First-principles data

Ba2PCl (11-20) surface [R-3m, rhombohedral], 6.9 Å thick layer
functional: DFT (r2SCAN)
electron affinity χ: 2.05 eV

Pb3SSe2 [Immm], (001) surface, 12.8 Å film
functional: DFT-PBEsol
electron affinity χ: 3.95 eV

Ba3In2O6 (101) surface [I4/mmm, tetragonal], 4.1 Å thick layer
functional: DFT-PBEsol
electron affinity χ: 3.28 eV

beta-Ga2O3 [C2/m], (100) surface, 6.0 Å film
functional: DFT-PBEsol
electron affinity χ: 4.87 eV
experiment: electron affinity = 4 eV (single crystal, (100) face, photoemission spectroscopy)

PbSiGe2 (11-20) surface [R3m, rhombohedral], 4.2 Å thick layer
functional: DFT-PBE
electron affinity χ: 4.34 eV

I-Cu2WS4 [I-42m], sheet, 1 layer
functional: SCAN
electron affinity χ: 4.12 eV

Cd2SSe [P3m1], (11-20) surface, 8.4 Å film
functional: hybrid DFT (HSE06)
electron affinity χ: 3.84 eV

CsRbTiF6 (11-20) surface [P3m1, trigonal], 6.0 Å thick layer
functional: DFT-PBE
electron affinity χ: 2.52 eV

Cd2SeTe (11-20) surface [P3m1, trigonal], 4.5 Å thick layer
functional: PBE+D3
electron affinity χ: 3.59 eV

BiSb (11-20) surface [R3m, rhombohedral], 8.9 Å thick layer
functional: DFT-PBE
electron affinity χ: 4.18 eV

SnGeSiN4 (010) surface [P21/m, monoclinic], 4.7 Å thick layer
functional: HSE06@PBE
electron affinity χ: 5.46 eV

CsRbPtCl6 (110) surface [F-43m, cubic], 3.7 Å thick layer
functional: DFT-PBE
electron affinity χ: 4.33 eV

2H-SiC (10-10) surface, 8.0 Å film with H-terminated surfaces
functional: HSE06@PBE
electron affinity χ: 1.58 eV

scheelite-type NaReO4 (001) surface, 8.7 Å thick layer
functional: DFT (r2SCAN)
electron affinity χ: 4.56 eV

MgZnSe2 [P3m1], (11-20) surface, 6.1 Å film
functional: PBE0@PBE
electron affinity χ: 2.82 eV

t-ZrO2 (101) surface, 5.9 Å thick layer
functional: DFT (r2SCAN)
electron affinity χ: 2.78 eV
experiment: ZrO2 (phase not stated): electron affinity = 2.07 eV

WMoO6 [Pmc21, orthorhombic], ultrathin sheet, 2-layer
functional: LAK
remark: doubtful
electron affinity χ: 8.06 eV

HfSn3Se2S6, ultrathin sheet
functional: DFT (r2SCAN)
electron affinity χ: 5.77 eV

ZrTiO4 (100) surface [Pmma, orthorhombic], 5.8 Å thick layer
functional: DFT-PBEsol
electron affinity χ: 4.24 eV

MgTaNbO6 (100) surface [P-421m, tetragonal], 4.7 Å thick layer
functional: DFT (r2SCAN)
electron affinity χ: 4.75 eV

MgBe3O4 (010) surface [Cm, monoclinic], 7.1 Å thick layer
functional: PW91
electron affinity χ: 1.98 eV

cubic GaP (110) surface, 17.3 Å thick layer
functional: HSE06@PBE
electron affinity χ: 4.03 eV
experiment: electron affinity = 3.45 eV (single crystal, (110) face, cleaved surface, approximate preliminary value, photoemission)

sanmartinite (ZnWO4), (001) surface, 4.9 Å thick layer
functional: DFT (LDA)
electron affinity χ: 4.15 eV

MgCdTe2 (11-20) surface [P3m1, trigonal], 6.9 Å thick layer
functional: PBE0@PBE
electron affinity χ: 2.80 eV

karrooite (MgTi2O5) [Cmcm], (001) surface, 15.0 Å film
functional: DFT-PBE
electron affinity χ: 3.83 eV

Mo3S4Te2, ultrathin sheet
functional: DFT-PBEsol
remark: doubtful
electron affinity χ: 3.43 eV

GaAl3N4 (11-20) surface [P3m1, trigonal], 7.8 Å thick layer
functional: PBE+D4
electron affinity χ: 3.22 eV

CaCdF4 (11-20) surface [R-3m, rhombohedral], 7.6 Å thick layer
functional: HSE06@PBE
electron affinity χ: 2.56 eV

3R-MoSSe [R3m], sheet, 3 layers
functional: hybrid DFT (HSE06)
remark: doubtful
electron affinity χ: 5.29 eV

Sn3Ge5S4Se4 [Pm, monoclinic], ultrathin sheet, number of layers: 1
functional: r²SCAN+rVV10
remark: doubtful
electron affinity χ: 3.97 eV

Ga2S3 (100) surface [Imm2, orthorhombic], 7.3 Å thick layer
functional: PBEsol+D3
electron affinity χ: 3.96 eV

InAlN2 (11-20) surface [P3m1, trigonal], 6.6 Å thick layer
functional: DFT-PBEsol
electron affinity χ: 4.44 eV